Computed values

PBEsol gives BaTiS3 in Amm2 a formation energy of -1.7 eV/atom.
LDA gives PtVSe4 in No. 10 a net magnetic moment μ of 0.2 μ_B/atom.
WC predicts that RuZrSr$_2$O$_6$ in Amm2 (external pressure of 2 GPa) has a DOS spin polarization near E$_F$ of 9.49 %.
PET-MAD-S 1.6 (machine-learned potential) predicts that Ba3Zr2S7 in I4/mmm (-0.8% biaxial strain in the (001) plane) has a mean atomic volume of 27 Å3/atom. As measured, unstrained Ba3Zr2S7 (I4/mmm) has a volume of 26.55 Å³/atom (295 K, diffraction).
PET-OMAD-S (machine-learned potential) predicts that Cd4Se2STe in Pmm2 (-3% uniaxial strain along [100]) has an E$_{strain}$ of 3.602 meV atom⁻¹ and a uniaxial stress σ (positive in tension) of -1.333 GPa.
r²SCAN gives shandite-type Pb$_2$Rh$_3$Se$_2$ a DOS near E$_F$ (about ±0.2 eV) of 0.434 states/eV per atom and a melting temperature of 1126 K. Experimentally, it has a melting point of 1121 K (powder, DTA peak in sealed silica ampoule).
PBEsol predicts that TaRuCo2 in P4/mmm has a C13 of 203.9 GPa, a C33 of 411.9 GPa, a C44 of 188.2 GPa, a free-carrier plasma energy averaged over all directions of 5.272 eV, an ab-plane unscreened plasma frequency of 5.049 eV and an ω$_p$ ∥ c of 5.692 eV.
LDA gives Al$_2$ZnNiBe$_2$ in Pm (external pressure of 12 GPa) a DOS near E$_F$ (about ±0.4 eV) of 0.301 states/eV per atom.